Computed values

## La2Si (space group Cmcm)
optB88-vdW results
computed E_g: 0.0 eV

## BaLa2Ag (space group P4mm)
AM05 results
average DOS within approximately ±0.2 eV of the Fermi level: 1.264 states/eV per atom
Fermi velocity averaged over the Fermi surface: 2.712 10⁵ m/s

## Cs3RbBr4 (space group Cmmm), +1% uniaxial strain along [001]
HSE results
computed E_g: 5.4 eV

## Al1 As2 In5 Sb4 (space group P3m1), -1% (0001) biaxial strain
GGA-PBEsol results
cell volume per atom: 31 Å³ per atom

## Bi4O7 (space group P-1), -1.5% biaxial strain in the (100) plane
SevenNet-l3i5 (machine-learned potential) results
cell volume per atom: 16 Å³ per atom
lab value: unstrained Bi4O7 (P-1): volume = 15.47 Å³/atom (diffraction)

## In1 Ni1 (space group P63/mmc)
BEEF-vdW results
average DOS within approximately ±0.4 eV of the Fermi level: 0.611 states/eV per atom

## L12 VIr3, +3% uniaxial strain parallel to [001]
optB88-vdW results
average DOS within approximately ±0.2 eV of the Fermi level: 0.607 states/eV per atom
Fermi velocity averaged over the Fermi surface: 4.564 10⁵ m/s
uniaxial normal stress (compression negative): 11.56 GPa

## CdMgPt2Al (space group I-4m2)
SevenNet-0 (machine-learned potential) results
C11: 86.87 GPa
C12: 104.7 GPa
C13: 118.9 GPa
C33: 242.0 GPa
C44: -31.76 GPa

## In6 P1 Sb5 (space group C222), P = 0.5 GPa
PET-OMat-S (machine-learned potential) results
cell volume per atom: 34 Å³ per atom

## Br2 Cl6 I3 Sb1 (space group P-1)
HSE06+D3(BJ) results
lowest q = 0 optical phonon frequency ν_opt (minus sign if imaginary): 36.03 cm-1

## Ge4 Mo1 W1 (space group C2/m)
r2SCAN+SOC results
cell volume per atom: 15 Å³ per atom

## Be3 Mg1 Se4 (space group P-43m)
SOGGA results
electron band mass: 0.40 m_0

## Al1 Bi2 Ga4 P2 Sb1 (space group Cm)
PET-MAD-S 1.6 (machine-learned potential) results
bulk modulus B_0: 55 GPa

## SrIn2O4 (space group Pnma), -2% biaxial strain in the (010) plane
r²SCAN results
unit-cell edge length a: 9.652 Å
lattice parameter b: 3.322 Å
c lattice constant: 11.31 Å
ρ: 6.984 g/cm^3
average nearest-neighbor distance: 2.199 Å
shortest In nearest-neighbour distance: 2.113 Å
lab value: SrIn2O4 (Pnma): a = 9.809, b = 3.265, c = 11.449 Å (diffraction, on the paper's own axes)

## dimanganese arsenide (space group P4/nmm), +2% uniaxial strain parallel to [100]
GGA-PBEsol results
cell volume per atom: 13 Å³ per atom
lab value: unstrained Mn2As (P4/nmm): volume = 14.86 Å³/atom (diffraction)

## Ba3 Ca1 Te4 (space group Cmmm)
HSE results
computed E_g: 2.3 eV

## Ga1 Pt1 Sc1 (space group P-6m2)
HSE results
C13: 79.39 GPa
C33: 101.0 GPa
C44: 41.81 GPa
ν_H: 0.333
longitudinal sound speed in the polycrystalline material: 4.223 km/s
transverse acoustic velocity v_T in polycrystalline form: 2.112 km/s

## Pt2Mo-type MoNi2 (space group Immm)
SevenNet-l3i5 (machine-learned potential) results
formation energy per atom: -0.1 eV atom⁻¹

## Nb4 Ru1 V1 (space group P4/mmm)
HSE results
average DOS within approximately ±0.2 eV of the Fermi level: 0.711 states/eV per atom

## PtPd2NiGe2 (space group P-4m2)
MS2 results
average DOS within approximately ±0.2 eV of the Fermi level: 0.201 states/eV per atom

## Pd3 Se2 (space group R32)
GGA-PBEsol results
electrical resistivity at 300 K: 23 μΩ·cm

## Ga1 Na1 S2 (space group I4/mcm)
r²SCAN results
ρ: 2.977 g/cm^3
average nearest-neighbor distance: 2.433 Å
unit-cell edge length a: 7.508 Å
c lattice constant: 6.207 Å
mean Na–neighbor distance (6 nearest neighbors): 2.914 Å

## F1 Mn1 Se1 (space group P3m1), +1.5% [11-20]/[1-100] shear strain
PBEsol+DMFT results
computed E_g: 0.0 eV

## Cd1 S3 Se1 Zn3 (space group R3m), +3% [0001]/[11-20] shear strain
Stillinger-Weber (force field) results
lowest q = 0 optical phonon frequency ν_opt (minus sign if imaginary): 58.43 cm-1

## InGa4PAs4 (space group R3m)
DD-RSH-CAM results
computed E_g: 0.9 eV

## Cs2 Ga2 Se1 Te3 (space group C2)
PBE0+SOC results
computed min. direct gap: 2.679 eV

## Mg2WO5 (space group Cmcm)
SevenNet-0 (machine-learned potential) results
bulk modulus B_0: 117 GPa

## Ba1 Bi2 Ca1 Zn1 (space group Cmc21), +1.5% (001) biaxial strain
HSE results
computed E_g: 0.4 eV

## Al1 Co2 Lu2 (space group Immm)
GGA-PBEsol results
lowest q = 0 optical phonon frequency ν_opt (minus sign if imaginary): 103.7 cm-1

## Na1 Se2 Ti1 (space group I-4m2)
MACE-MPA-0 (machine-learned potential) results
formation energy per atom: -1.0 eV atom⁻¹

## CuGaSeTe (space group I212121)
TM results
formation energy per atom: -0.3 eV atom⁻¹

## Cr1 O8 Sn2 Ti1 (space group Immm)
r²SCAN results
ρ: 5.842 g/cm^3
average nearest-neighbor distance: 1.950 Å
unit-cell edge length a: 6.155 Å
lattice parameter b: 6.530 Å
c lattice constant: 6.581 Å
⟨d_NN⟩ (Cr site, 6-fold coordination): 1.939 Å